Simulation summary

MACE-MPA-0 (machine-learned potential) gives the AlVC2(11-20) surface (space group P3m1, no. 156) (thickness t = 8.5 Å) a surface energy of 2.02 J/m².
PBE+D3(BJ) gives a two-dimensional crystal of As2Se3 (arsenic triselenide) (space group C2/m, no. 12) (1 layer thick) an avg. NN distance rNN of 2.520 Å, a thickness between the outermost atoms of 5.759 Å, an a-axis length of 3.737 Å and a lattice parameter b of 9.399 Å.
rSCAN gives the (0001) surface of hcp Mg (space group P63/mmc) (10.3 Å film) a work function of 3.87 eV. Experiment gives it a work function of 3.84 eV (hcp, (0001) face).
r2SCAN meta-GGA gives ordered Si0.5Ge2.5N4 (space group Pm, no. 6) a calculated widest band gap in the vicinity of the Fermi level of 3.006 eV and a calculated gap between the highest occupied and lowest unoccupied levels of 3.006 eV.
DFT (PBE) predicts that the YAlN2(11-20) surface (space group P3m1, no. 156) (thickness t = 5.2 Å) (remark: doubtful: it includes the strain energy of another functional's geometry) has a surface energy of 0.95 J/m².
r2SCAN meta-GGA gives the D022 vanadium trialuminide(1 0 0) surface (space group I4/mmm, no. 139) (thickness t = 3.8 Å) a net magnetic moment μ of 0.50 μB/atom.
DFT (PBE) predicts that a N dopant on a S site in wurtzite zinc sulfide (1 out of 18) (remark: doubtful) has a net spin magnetic moment per cell of 0.191 μ_B and a maximum spin magnetic moment on a single atom of 0.032 μ_B.
DFT (PBEsol) gives Ag4Mg2Ge2Te7S (space group P1, no. 1) a Te–neighbour distance averaged over the 4 closest atoms of 2.726 Å.
DFT (PBE) gives the (11-20) surface of CuPt-ordered In2PAs (space group R3m) (8.5 Å film) an E_vac − E_VBM of 5.12 eV.
HSE06 hybrid DFT predicts that a two-dimensional crystal of Ge2Sc2Se5 (space group P-3m1, no. 164) (1 layer thick) (remark: doubtful: the k-points may have missed a band edge, or a crossing of bands) has a calculated Eg of 1.34 eV.
PBEsol+U gives CdZnAl2Ga2O8 (space group Imm2, no. 44) an excess enthalpy over a mechanical mixture of F-43m CdZnGa4O8 and F-43m CdZnAl4O8 of 5.126 meV per atom.
DFT (PBE) gives the FeNi3ZnAl3(1 1 0) surface (space group P4mm, no. 99) (thickness t = 10.3 Å) an avg. NN distance rNN of 2.463 Å, a film thickness t from the outermost nuclear positions of 8.577 Å and a min. internuclear distance of 2.389 Å.